At the PBEsol level, Ca substituting for Rb in RbKS in Pnma (1 in 8) shows a cell spin magnetic moment of 0.926 Bohr magnetons and a maximum spin magnetic moment on a single atom of 0.107 Bohr magnetons.

At the r2SCAN level, the neutral point defect Mg_Sc in magnesium scandium indium nitride MgSc₂InN in P4/mmm, tetragonal (30-atom supercell) shows an average outward relaxation of the first-neighbor shell around the defect of 0.024 Å and a greatest distance moved by any host atom of 0.040 Å.

According to LDA, a film, in (100) orientation, of barium rhodium palladium antimonide BaRhPdSb₂ (~9 Å thick, indexed on the ordered crystal's axes, outermost Rh replaced by Ir) has an electronic density of states near the Fermi level (within about 0.2 eV) of 0.687 states/eV per atom.

At the r2SCAN level, a neutral O vacancy in H6Cu3NiO6Cl2 in R-3m (36-atom cell, from the pure elements) shows an E_form of 3.63 eV.

At the r2SCAN level, ScPtAu intermetallic in I4mm, tetragonal shows an electronic density of states near the Fermi level (within about 0.4 eV) of 0.437 states/eV per atom.

At the MGGAC level, a film, in (100) orientation, of W₅Mo₄ intermetallic (around 9 angstroms thick, outermost tungsten swapped out for tantalum) shows an E_vac − E_F of 4.20 eV.

According to PBEsol, the (100) surface plane of Sc₂Pd₂Ga intermetallic in Immm, orthorhombic (film 8.5 angstroms in thickness) has an electronic density of states near the Fermi level (within about 0.2 eV) of 0.763 states/eV per atom.

According to r2SCAN+rVV10, the (11-20) surface of Ta2NbVN4 in P-6m2 (7.2 Å film) (remark: doubtful) has a net magnetic moment μ of 0.05 μB per atom.

At the HSE06 level, Pb4Mg2Ge2SeS7 in Fmm2 shows a formation energy of -0.63 eV atom⁻¹.

According to r2SCAN+D3(BJ), the neutral point defect Vac_Bi in YCu₂Bi₂Te₂O₄ in I4/mmm, tetragonal (33-atom supercell) has an electronic density of states near the Fermi level (within about 0.4 eV) of 0.367 states/eV per atom.

At the r2SCAN level, the cesium rubidium copper antimonide Cs₄RbCuSb₂ in R3̄m, rhombohedral shows a formation energy of -0.47 eV atom⁻¹.

Experiment gives undoped Sr3Ti2O7 (I4/mmm) a band gap of 3.44 eV (powder, 295 K, diffuse reflectance). At the r2SCAN+D3(BJ) level, the point defect Hf_Sr (9-fold site) in Ruddlesden–Popper Sr₃Ti₂O₇ in I4/mmm, tetragonal (Hf doping level: 8.33%) (remark: doubtful: the moment doesn't fit the electron count, so bands are partly filled on this k-mesh) shows a calculated widest gap in the density of states around E_F of 2.598 eV and a calculated E_LUMO − E_HOMO of 0.000 eV.

According to r2SCAN+D3(BJ)-ATM, the (100) surface plane of zirconium titanium oxide Zr₃TiO₈ in Cmmm, orthorhombic (film 10.1 angstroms in thickness) has an E_vac − E_CBM of 4.73 eV.

According to LDA, the potassium vanadium bromide K₂VBr₆ in Fm3̄m, cubic has an electronic density of states near the Fermi level (within about 0.2 eV) of 0.694 states/eV per atom, a spin polarization near the Fermi level of 100 % and a maximum spin magnetic moment on a single atom of 1.029 Bohr magnetons.

According to PBEsol, the neutral point defect Vac_Ba in BaAuSbTe₃ in P2₁/m, monoclinic (24-atom supercell) has a calculated E_LUMO − E_HOMO of 0.000 eV.

At the r2SCAN level, the point defect Ga_Zn (next to 10 Zn) in MgNiZn₁₁ intermetallic in P1̄, triclinic (sublattice concentration 1/22) shows a lattice parameter along the a axis of 5.037 Å, a b-axis lattice constant of 6.797 Å, a lattice constant c of 6.504 Å, a mean dopant–neighbour distance over the 10 closest atoms of 2.619 Å and a relative change in volume per atom of 0.674 %.

According to r2SCAN, the (101̄0) surface plane of HfZr₂Ru₃ intermetallic in P3̄m1, trigonal (film 11.8 angstroms in thickness) has an average nearest-neighbor distance of 2.689 Å, a slab thickness between the outermost nuclei of 10.46 Å and a shortest interatomic distance of 2.589 Å.

At the PBEsol level, the neutral point defect Vac_Sb in FrNa₂SbS₄ in I4̄2m, tetragonal (32-atom supercell) shows a calculated E_LUMO − E_HOMO of 0.164 eV.

At the PET-OMat-S (machine-learned potential) level, Pt8Al in I4/mmm (remark: without LO-TO splitting) shows an ω_max(Γ) of 220 cm⁻¹.

According to PBEsol, the (001) surface plane of CoCu₂ intermetallic in I4/mmm, tetragonal (film 22.0 angstroms in thickness) has a specific surface energy of 1.81 J/m2.

At the HSE06 level, Cs₂TeI₄(101) surface in I4/mmm, tetragonal (film 6.4 angstroms in thickness) shows a calculated band gap of 2.66 eV.

According to r2SCAN0, K₈Au₄P₂BiSb in Imm2, orthorhombic has a calculated band gap of 2.31 eV.

According to HSE06, the (100) surface plane of Ag₇Al intermetallic in I4/mmm, tetragonal (film 8.1 angstroms in thickness) has an electronic density of states near the Fermi level (within about 0.2 eV) of 0.308 states/eV per atom.

At the PBEsol level, the point defect Pb_Al (5-fold site) in barium magnesium aluminum germanide Ba₂MgAl₃Ge₄ in C222, orthorhombic (sublattice concentration 1/9) shows an electronic density of states near the Fermi level (within about 0.4 eV) of 0.330 states/eV per atom.

At the r2SCAN level, the neutral point defect Oᵢ in sodium beryllium arsenide NaBe₄As₃ in R3̄m, rhombohedral (32-atom supercell) shows a greatest distance moved by any host atom of 0.703 Å.

According to PBEsol, the (001) surface plane of V₂Pt intermetallic in Fmmm, orthorhombic (film 11.7 angstroms in thickness) has an electronic density of states near the Fermi level (within about 0.2 eV) of 1.435 states/eV per atom.

Experiment gives undoped Si (cubic, Fd-3m) a band gap of 1.12 eV (298 K). According to GW (G0W0 from HSE06), the point defect F_Si in Si (sublattice concentration 1/32) has a calculated widest gap in the density of states around E_F of 0.501 eV and a calculated E_LUMO − E_HOMO of 0.501 eV.

At the SCAN level, PtCu3 in Pm-3m shows an electronic density of states near the Fermi level (within about 0.4 eV) of 0.448 states/eV per atom.

According to HSE06, the point defect Pb_Si in platinum gallium silicide PtGaSi in F4̄3m, cubic (sublattice concentration 1/8) has a substitution energy of 1.15 eV.

According to r2SCAN, the lanthanum ruthenium gallium boride LaRu₂Ga₂B in P4/mmm, tetragonal has a lattice parameter along the a axis of 4.197 Å and a lattice constant c of 5.629 Å.

According to LAK, Sc2Hf3Zr3N8 in Fmmm (remark: doubtful: it includes the strain energy of another functional's geometry) has an alloy formation enthalpy from the Pm3̄m parent compounds ScZr₃N₄ and ScHf₃N₄ of -2.364 meV atom⁻¹.

At the vdW-DF-C09 level, the neutral point defect Vac_Ga (site 2 of 5) in indium gallium phosphide InGa₅P₆ in Pm, monoclinic (24-atom supercell) (remark: doubtful) shows a cell spin magnetic moment of 0.462 Bohr magnetons and a maximum spin magnetic moment on a single atom of 0.127 Bohr magnetons.